Calculated properties

Ni5ZnB2 in Immm by DFT-r2SCAN → DOS at E_F 0.35 per eV per atom
Na3SbS3 in P2_13 by DFT-r2SCAN → electron effective mass m_n* (density of states) 4.8 m_e, N_c at 300 K 2.7e+20 cm^-3, energy separation to the next conduction band 0.00 eV, m_h 6.4 m_e, density-of-states mass m_d* for holes 17 m_e, VB effective density of states at 300 K 1.8e+21 cm^-3
CrV2Te4 in C2/m by DFT-r2SCAN → m(Cr) 3.52 μB, m(V) 2.23 μB
TlVF2 in R-3m by r2SCAN+U+rVV10 → DOS at E_F 0.20 per eV per atom
Sc6Mg5Sb in Cmmm by DFT-r2SCAN → average volume per atom 23 Å3/atom
La3YbCu2O8 in P4mm by r2SCAN+U → total magnetic moment per atom 0.0 μB/atom
BaNi2As4 in I4/mmm by DFT-r2SCAN → magnitude of e²qQ/h at the Ni site 2.19 MHz, highest NQR transition frequency for Ni 1.09 MHz, electric field gradient V_zz at As -17.6 ×10²¹ V/m², arsenic electric field gradient (EFG) asymmetry parameter 0.98, magnitude of e²qQ/h at the As site 133 MHz, highest NQR transition frequency for As 76.1 MHz
CeTe2Br2 in C2/m by DFT-HSE06 → calculated VBM–CBM gap 0.4 eV
MnNbPdSe4 in Cm by DFT-r2SCAN → Nb–Se nearest-neighbor distance 2.50 Å, Pd–Se nearest-neighbor distance 2.54 Å, Mn–Se nearest-neighbor distance 2.62 Å
Ca3Mg2Cu4 in C2/m by DFT-r2SCAN → reflectance at a wavelength of 450 nm 65 %, reflectance at a wavelength of 550 nm 75 %, reflectance at a wavelength of 633 nm 76 %, reflectance at a wavelength of 650 nm 76 %
Pd2InSi in Pmmn by DFT-r2SCAN → absorption cross section per unit volume of a small sphere in water from 400 to 700 nm 16 μm²/μm³, absorption cross section per unit volume of a small sphere in water from 700 to 1350 nm 6.2 μm²/μm³
W2OF8 in P2/c by r2SCAN+U+rVV10 → W–O nearest-neighbor distance 1.78 Å, W–F nearest-neighbor distance 1.81 Å
HfZn2Ge in P4/mmm by DFT-r2SCAN → number of 4p electrons per germanium atom in filled states 3.3, E_F-referenced center of mass of the occupied Ge 4p partial DOS -4.15 eV
PbS in P2_1/m by r2SCAN+rVV10 → mean Bader atomic volume of lead 28.8 Å^3, mean Bader atomic volume of sulfur 29.4 Å^3
HfNb2Sb in Cmcm by DFT-r2SCAN → free-carrier plasma frequency 3.36 eV, rms electron group velocity at E_F 4.16 ×10⁵ m/s, figure of merit ρ_0λ 19.8 ×10⁻¹⁶ Ω m², minimum plasma frequency 2.46 eV, Drude plasma energy (maximum over directions) 3.94 eV, resistivity × MFP along the best axis 14.5 ×10⁻¹⁶ Ω m²
HfVPd6 in P4/mmm by DFT-r2SCAN → nearest-neighbour Pd–Pd distance 2.76 Å, V–Pd nearest-neighbor distance 2.76 Å, Hf–Pd nearest-neighbor distance 2.79 Å
RbLiTiI6 in P312 by r2SCAN+rVV10 → number of 4p electrons per rubidium atom in filled states 6.0, centre of gravity of the occupied Rb 4p states with respect to the top of the valence band -10.04 eV, number of 3d electrons per titanium atom in filled states 2.6, centre of gravity of the occupied Ti 3d states with respect to the top of the valence band -2.16 eV, number of 5p electrons per iodine atom in filled states 5.4, centre of gravity of the occupied I 5p states with respect to the top of the valence band -1.42 eV
RbSmSe2 in R-3m by r2SCAN+rVV10 → CBM effective mass 0.52 m_e
AgAu4In in Cmmm by DFT-r2SCAN → number of 4d electrons per silver atom in filled states 9.9, E_F-referenced center of mass of the occupied Ag 4d partial DOS -4.66 eV, number of 5d electrons per gold atom in filled states 9.7, E_F-referenced center of mass of the occupied Au 5d partial DOS -4.53 eV, number of 5s electrons per indium atom in filled states 1.3, E_F-referenced center of mass of the occupied In 5s partial DOS -6.31 eV
In in R-3m by DFT-r2SCAN → average volume per atom 26 Å3/atom; vs experiment: In (I4/mmm): volume = 26.14 Å³/atom (diffraction)
SrPd4BiAs2 in P4/mmm by DFT-r2SCAN → width of the hyperbolic region 0.00 eV, interband ε_2 averaged over 800–2500 nm 24
Cr3GaCN in P-3m1 by DFT-r2SCAN → number of 2p electrons per carbon atom in filled states 3.2, E_F-referenced center of mass of the occupied C 2p partial DOS -4.41 eV, number of 2p electrons per nitrogen atom in filled states 4.2, E_F-referenced center of mass of the occupied N 2p partial DOS -5.67 eV
CoGe(BO3)2 in R-3 by r2SCAN+U → CBM effective mass 28.00 m_e
Rb3Tb3NpS8 in R-3m, 237Np Mössbauer resonance by r2SCAN+rVV10 → Np isomer shift relative to NpAl2 -4 mm/s